First-principles data

- RaSr2PdO5 (Immm), uniaxial strain ε = +1.6% along [010]: r2SCAN volume 15.8 Å³/atom
- TaRe2Se4Te2 (P3m1): r2SCAN+D3(BJ) volume 23.6 Å³/atom
- GaAl4As5 (I-4m2): HSE06 volume 22.8 Å³/atom
- Ba2SrWSe6 (C2/m): PBEsol volume 29.2 Å³/atom
- HfZrPt2Pd4 (P4/mmm), under biaxial strain of -0.8% in the (110) plane: MACE-MPA-0 (machine-learned potential) volume 16.2 Å³/atom
- CoNi7 (Fm-3m): LDA volume 10.0 Å³/atom
- AgCuHgSnTe4 (I-4): SevenNet-0 (machine-learned potential) volume 33.0 Å³/atom
- PtS2 (R-3m), at 8 GPa: rev-vdW-DF2 volume 19.3 Å³/atom; vs experiment: PtS2 (P-3m1) at ambient pressure: volume = 18.26 Å³/atom (diffraction)
- Si2GeSn (P2/m), +1% biaxial strain in the (010) plane: GFN1-xTB (tight binding) volume 24.9 Å³/atom
- Ti5S2Se8 (C2/m): r2SCAN+rVV10 volume 21.6 Å³/atom
- Ti6NiAl (Pm-3): r2SCAN+rVV10 volume 15.6 Å³/atom
- selenium dioxide (P2_12_12_1): HSE06+D3 volume 15.1 Å³/atom; vs experiment: SeO2 (P42/mbc): volume = 14.75 Å³/atom (286 K, diffraction)